Calculated properties

We ran PBE+D3(BJ) on SnPtS4 (space group P2/m) (at 1 GPa) and found that its a-axis lattice constant is 5.160 Å, its unit-cell parameter b is 3.628 Å, its c-axis lattice parameter is 6.248 Å, its D_calc is 6.276 g/cm3, its average nearest-neighbor distance is 2.426 Å and its d_min(Sn–first shell) is 2.545 Å.
Experiment gives LuTe (Fm-3m) a volume of 26.48 Å³/atom (diffraction). We ran PET-OMat-S (machine-learned potential) on rock-salt LuTe (space group Fm-3m) and found that its average volume per atom is 27.6 Å³ per atom.
When CdCl2-type Cl2Mn is calculated with rev-vdW-DF2 (remark: not the ground state), the average volume per atom is 22.4 Å³ per atom.
We ran PBE on rutile-type F2Fe (sheared by +2.25% between the [110] and [001] axes) and found that its average nearest-neighbor distance is 1.995 Å, its d_min(F–first shell) is 1.995 Å and its longest center-to-vertex distance in the F coordination polyhedron is 2.166 Å.
When cubic H6MgTl2Zn (space group Fm-3m) (under biaxial strain of +1.6% in the (110) plane) is calculated with LDA, the theoretical bandgap energy is 0.54 eV.
When tetragonal Al2LaO6Y (space group P4/mmm) (20 GPa) is calculated with WC (remark: doubtful), the direction-averaged hole mass mh (harmonic mean) is 0.814 m0.
When rhombohedral AlInO3 (space group R3m) (biaxially strained by -2.25% in the (10-10) plane, cell otherwise fixed) is calculated with MACE-MPA-0 (machine-learned potential) (remark: without LO-TO splitting), the maximum zone-center phonon frequency (no LO-TO splitting) is 670 cm-1.
We ran PBE on tetragonal Bi9HfV4 (space group P4/n) and found that its a-axis lattice constant is 9.033 Å and its c-axis lattice parameter is 8.619 Å.